Simulation summary

Q: What does DFT (PBEsol) give for the In3P2As(11-20) surface (space group No. 156) (film thickness 8.4 Å)?
A: The electron affinity χ is 4.00 eV.

Q: What does DFT (LDA) give for Se substituting for Br in double perovskite Cs2AgInBr6 (space group Fm-3m) (8.33% Se)?
A: The total spin magnetic moment of the cell is 1.004 μB and the highest spin moment of any atom is 0.613 μB.

Task: estimate the PBE+D3(BJ) result for a neutral vacancy on the sulfur sublattice (V_{S}) (site 3 of 3) in Cd6S3SeTe2 (space group No. 156) (36-atom cell, chemical potentials of the pure elements) (remark: doubtful: it includes the strain energy of another functional's geometry).
Answer: formation enthalpy 2.08 eV

Task: estimate the DFT (r2SCAN) result for BiSb3Te6 (space group No. 8).
Answer: DOS within ~0.4 eV of E_F 0.060 states/eV per atom

Q: What does DFT (LDA) give for Y6Sc6In3Si2N13 (space group P1) (far pair) (remark: doubtful)?
A: The total spin magnetic moment of the cell is 0.000 μB.

Q: What does DFT (r2SCAN) give for MgSiN2 (space group P3m1)?
A: The cell volume per atom is 10.8 Å3/atom.

Q: What does optB88-vdW give for a carbon dopant on a nitrogen site (C_{N}) in rocksalt HfN (on 1 of 16 sublattice sites)?
A: The DOS within ~0.4 eV of E_F is 0.294 states/eV per atom.

As measured, bulk SiC (3C, F-43m) has a smallest direct gap of 6.0 eV (298 K).
Q: What does DFT (PBE) give for the (110) surface of 3C-SiC (space group F-43m) (10.8 Å film, hydrogen-capped)?
A: The calculated lowest direct band-gap energy E_dir is 1.897 eV.

Q: What does PBE+D3(BJ) give for a (110)-oriented film of Ge2N2O (film thickness ~9 Å)?
A: The valence band maximum below the vacuum level is 6.81 eV.

Task: estimate the DFT (PBEsol) result for the CSi2(110) surface (space group No. 74) (film thickness 11.3 Å).
Answer: DOS within ~0.2 eV of E_F 0.225 states/eV per atom

Q: What does rev-vdW-DF2 give for a 2D sheet of ordered Hf0.75Ti0.25S2 (space group No. 10) (1-layer-thick film)?
A: The calculated bandgap energy is 0.58 eV.

Q: What does DFT (LDA) give for the Y2C electride(11-20) surface (space group No. 166) (film thickness 8.9 Å) (remark: doubtful: it includes the strain energy of another functional's geometry)?
A: The surface energy γ is 1.44 J m-2.

Q: What does PBE0 give for CdHgSTe (space group R3m)?
A: The calculated largest gap near E_F is 0.846 eV and the calculated HOMO-LUMO gap is 0.846 eV.

In the lab, HfSe2 (P-3m1) shows a band gap of 1.13 eV (1T octahedral layered).
Q: What does PBE0@PBE give for 1T-HfSe2 (space group No. 164)?
A: The calculated largest gap near E_F is 1.691 eV and the calculated HOMO-LUMO gap is 1.691 eV.

Task: estimate the DFT (PBEsol) result for Zr4S5O3 (space group No. 6).
Answer: cell volume per atom 18.3 Å3/atom

In the lab, NbOI2 (C2) shows an optical gap of 1.74 eV (nanostructure, 100 nm, optical absorption).
Q: What does HSE06@PBE give for a 2D sheet of NbOI2 (space group No. 5) (2-layer)?
A: The calculated bandgap energy is 1.68 eV.